tetragonal LaCoGe [P4/nmm] by r2SCAN meta-GGA -> highest magnetic moment on any atom 1.48 μ_B, spontaneous magnetization 0.00 T, magnitude of the spin polarization at the Fermi level 0.00 %, energy advantage of parallel spin alignment over the best alternative arrangement -33.6 meV per magnetic atom
triclinic FeCuC [P-1] by r2SCAN meta-GGA (remark: the magnetic order is undecided) -> highest magnetic moment on any atom 2.83 μ_B, spontaneous magnetization 0.93 T, magnitude of the spin polarization at the Fermi level 42 %, energy advantage of parallel spin alignment over the best alternative arrangement 0.0 meV per magnetic atom
CuFeO(OH)F2 [P1] by r2SCAN+U+rVV10 -> highest magnetic moment on any atom 3.95 μ_B, spontaneous magnetization 0.00 T, energy advantage of parallel spin alignment over the best alternative arrangement -66 meV per magnetic atom
triclinic Cu3GaO3 [P1] by r2SCAN meta-GGA -> highest magnetic moment on any atom 0.60 μ_B, energy advantage of parallel spin alignment over the best alternative arrangement -41 meV per magnetic atom
monoclinic Cu3In2O6 [C2/m] by HSE06 hybrid DFT -> highest magnetic moment on any atom 0.76 μ_B, spontaneous magnetization 0.00 T, energy advantage of parallel spin alignment over the best alternative arrangement -5 meV per magnetic atom
InTiF4 [Pnna] by r2SCAN+U -> highest magnetic moment on any atom 0.70 μ_B, spontaneous magnetization 0.00 T, energy advantage of parallel spin alignment over the best alternative arrangement -4 meV per magnetic atom
CuAuCrO5 [Pbcm] by r2SCAN+U (remark: the magnetic order is undecided) -> highest magnetic moment on any atom 0.87 μ_B, spontaneous magnetization 0.00 T, energy advantage of parallel spin alignment over the best alternative arrangement -8 meV per magnetic atom
Mn2IrPd2Be [Pm] by r2SCAN meta-GGA -> highest magnetic moment on any atom 3.70 μ_B, spontaneous magnetization 0.03 T, magnitude of the spin polarization at the Fermi level 16 %, energy advantage of parallel spin alignment over the best alternative arrangement -147.1 meV per magnetic atom
tetragonal Mn4VO5 [I4/m] by r2SCAN+U -> highest magnetic moment on any atom 4.24 μ_B, spontaneous magnetization 0.00 T, energy advantage of parallel spin alignment over the best alternative arrangement -104 meV per magnetic atom
orthorhombic CuCr2O4 [Pnma] by r2SCAN+U -> highest magnetic moment on any atom 2.43 μ_B, spontaneous magnetization 0.83 T, energy advantage of parallel spin alignment over the best alternative arrangement -93 meV per magnetic atom [experiment: CuCr2O4 (Fddd): ordered moment = 2.61 μB (for Cr, 2 K, neutron powder diffraction); CuCr2O4 (spinel): saturation moment per atom = 0.1 μB (4.2 K, at 7.4 kG)]
monoclinic IrMoO6 [P21/c] by r2SCAN meta-GGA -> highest magnetic moment on any atom 0.56 μ_B, spontaneous magnetization 0.00 T, magnitude of the spin polarization at the Fermi level 0.00 %, energy advantage of parallel spin alignment over the best alternative arrangement -61 meV per magnetic atom
orthorhombic CoRhGe [Pnma] by r2SCAN meta-GGA -> highest magnetic moment on any atom 1.29 μ_B, spontaneous magnetization 0.45 T, magnitude of the spin polarization at the Fermi level 66 %, energy advantage of parallel spin alignment over the best alternative arrangement 13 meV per magnetic atom
rhombohedral HgNi3SbO8 [R-3m] by HSEsol (remark: the magnetic order is undecided) -> highest magnetic moment on any atom 0.85 μ_B, spontaneous magnetization 0.06 T
orthorhombic Ti4Si [Fmmm] by r2SCAN meta-GGA -> highest magnetic moment on any atom 1.01 μ_B, spontaneous magnetization 0.02 T, magnitude of the spin polarization at the Fermi level 1 %
ilmenite CoMnO3 by r2SCAN+U -> highest magnetic moment on any atom 2.58 μ_B, spontaneous magnetization 0.00 T, energy advantage of parallel spin alignment over the best alternative arrangement -52.4 meV per magnetic atom [experiment: saturation magnetisation = 0.161 T (ilmenite, 298 K)]
monoclinic HoMnFeSiC [C2/m] by r2SCAN meta-GGA (remark: 4f moments left out) -> highest magnetic moment on any atom 2.34 μ_B, spontaneous magnetization 0.00 T, magnitude of the spin polarization at the Fermi level 0.00 %, energy advantage of parallel spin alignment over the best alternative arrangement -68 meV per magnetic atom